First-principles data

DFT (r2SCAN) gives orthorhombic V<sub>4</sub>Cr<sub>3</sub>Ni in Pmmm, orthorhombic a volume per atom of 12.6 A^3/atom.
When Hf2Ni (I4/mcm) is measured, the volume is 17.95 Å³/atom (diffraction). DFT (r2SCAN) gives tetragonal Hf<sub>2</sub>Ni in I4/mcm, tetragonal a volume per atom of 17.7 A^3/atom.